Simulation summary

When LiCoNbO4 in P4122 is calculated with r²SCAN+U, the max. atomic moment is 2.59 μ_B, the μ_0M is 0.00 T and the lowest energy among non-FM spin configurations, referenced to FM is -1 meV per magnetic atom. When NiGeAs2O6 in R3 is calculated with r²SCAN+rVV10, the max. atomic moment is 1.62 μ_B, the μ_0M is 0.00 T and the lowest energy among non-FM spin configurations, referenced to FM is -6 meV per magnetic atom. We ran r²SCAN+rVV10 on Cl5H4K in P4/nmm, tetragonal and found that its cell volume per atom is 24 Å³/atom. We ran r2SCAN meta-GGA on F4OSiTl2 in P4/mbm, tetragonal and found that its computed energy gap is 3.0 eV. When CrFeO7V in Pm, monoclinic is calculated with DFT (PBE), the computed min. direct gap is 1.34 eV. We ran r2SCAN meta-GGA on Co2FeNa3O6 in C2/m, monoclinic and found that its mass per unit volume is 4.84 g/cm^3, its formation energy with respect to competing phases is 35 meV/atom and its cohesive energy per atom is 4.49 eV per atom. When CsRbCl2 in P4/mmm is calculated with r2SCAN meta-GGA, the optical dielectric constant is 2.69. When DyNiC2 in Amm2 is calculated with DFT (PBE), the cell volume per atom is 12 Å³/atom. Experiment gives DyNiC2 (Amm2) a volume of 12.00 Å³/atom (diffraction). When SrCdHf2O6 in R3 (gap: HSE06) is calculated with the Bethe-Salpeter equation (on r²SCAN's bands), the E_b^BSE (lowest singlet exciton) is 0.346 eV and the offset above S_1 of the lowest singlet exciton that is not optically dark is 0.000 meV. We ran r2SCAN meta-GGA on D022 HfAl3 in I4/mmm and found that its cell volume per atom is 17 Å³/atom. We ran r²SCAN+U on FeO4Ru in Cmmm, orthorhombic and found that its ΔE_f is -1.4 eV per atom. When Cl3RbSn in P2_13, cubic is calculated with r2SCAN meta-GGA, the mass per unit volume is 2.74 g/cm^3, the formation energy with respect to competing phases is 37 meV/atom and the cohesive energy per atom is 3.18 eV per atom. We ran RPBE on c-BN (compare: structure) and found that its electronic band gap from the Hammer–Hansen–Nørskov (RPBE) functional is 4.48 eV. As measured, it has a band gap of 6.22 eV (zincblende). When Al2B2P2O11 in Imm2 is calculated with DFT (PBE), the cell volume per atom is 22 Å³/atom. When Br6CaCs2Sn in Fm-3m, cubic is calculated with G0W0 from r²SCAN, the computed minimum direct gap minus fundamental gap from G0W0, excluding exciton binding is 0.00 eV. We ran DFT (PBE) on GdN2NbS in Cmcm, orthorhombic and found that its max. atomic moment is 6.81 μ_B, its μ_0M is 0.00 T, its magnitude of the spin polarisation P at the Fermi energy is 0.0 % and its lowest energy among non-FM spin configurations, referenced to FM is -2 meV per magnetic atom. When CrMnO4 in P2/c, monoclinic is calculated with r²SCANh, the computed energy gap is 1.4 eV. When O2Pd in Pnma, orthorhombic is calculated with DFT (PBE), the computed min. direct gap is 0.65 eV. We ran r²SCAN+rVV10 on novgorodovaite (Ca2(C2O4)Cl2·2H2O) and found that its cell volume per atom is 12 Å³/atom. Measurements on Ca2(C2O4)Cl2·2H2O (C2/m) find a volume of 11.88 Å³/atom (diffraction). We ran r2SCAN meta-GGA on B2IrRe in P-6m2, hexagonal and found that its ΔE_f is -0.3 eV per atom. We ran r²SCAN+rVV10 on BaHfSe3 in R-3c, rhombohedral and found that its net magnetic moment μ is 0.0 μB per atom. We ran DFT (PBE) on AgLuS2 in R-3m and found that its ΔE_f is -1.3 eV per atom. We ran HSE06 hybrid DFT on F6MoNaRb2 in Fm-3m, cubic and found that its computed min. direct gap is 4.59 eV. We ran DFT (PBE) on B2BaF2O3 in P3, trigonal and found that its computed min. direct gap is 6.63 eV.